First-principles data

CdSnPAs (I212121) | r2SCAN | orientationally averaged effective hole mass (harmonic average): 0.078 m₀ | Voigt–Reuss–Hill shear modulus: 28.66 GPa | Young's modulus (Voigt–Reuss–Hill average): 74.18 GPa | Poisson's ratio νH in the Hill approximation: 0.294 | longitudinal wave velocity of the polycrystalline aggregate: 4.347 km/s
Mg2Rh4GaSi (P4/mmm) | optB88-vdW | mean atomic volume: 14.1 Å³/atom
L10 NiFe (P4/mmm), -3% uniaxial strain along [100] | r2SCAN | mean atomic volume: 11.0 Å³/atom [experiment: unstrained NiFe (P4/mmm): volume 11.49 Å³/atom (diffraction)]
Lu4N2S2Se (C2/m) | PBEsol | average electron effective mass: 0.80 m₀
WSn2 (I4/mcm) | PBEsol | elastic stiffness coefficient c33: 302.3 GPa | elastic stiffness coefficient c44: 76.13 GPa | polarization-averaged intraband plasma energy: 3.466 eV | intraband plasma frequency ωp (E ∥ ab): 3.635 eV | ρ0λ averaged over transport directions: 20.66 10⁻¹⁶ Ω m² | resistivity–mean free path product in the basal plane: 19.38 10⁻¹⁶ Ω m²
wolframite InTaO4, uniaxial [010] strain of +0.5% | HSE06 | computed direct band gap: 5.542 eV
WTiSi (tungsten titanium silicide) (Pmmn) | SCAN | mean atomic volume: 15.3 Å³/atom
Nb3Zn2 intermetallic (I4/mmm) | MACE-MPA-0 (machine-learned potential) | mean atomic volume: 17.1 Å³/atom
KIrO2 (potassium iridium oxide) (P63/mmc) | PBEsol | lowest optical phonon frequency at Γ (imaginary shown as negative): 51.03 1/cm | Tr(κL)/3 at 300 K: 46.29 W/(m K) | κL (⊥ c, 300 K): 66.96 W/(m K) | lattice thermal conductivity parallel to c (300 K): 4.939 W/(m K) | isotopically pure lattice thermal conductivity κ_pure at 300 K, averaged over x, y and z: 49.28 W/(m K) | direction-averaged optical dielectric constant: 6.280
WVSe2Te2 (P3m1) | HSE06 (remark: doubtful: it includes the strain energy of another functional's geometry) | formation energy: -0.50 eV atom⁻¹
Tl2MnSnSe4 (thallium manganese tin selenide) (I-42m) | CAM-B3LYP (remark: doubtful: the result may have an error that comes from the set-up or the analysis) | highest spin moment of any atom: 4.569 Bohr magnetons
Mg2ZnCdPt2O8 (Imm2) | r2SCAN | mean atomic volume: 11.6 Å³/atom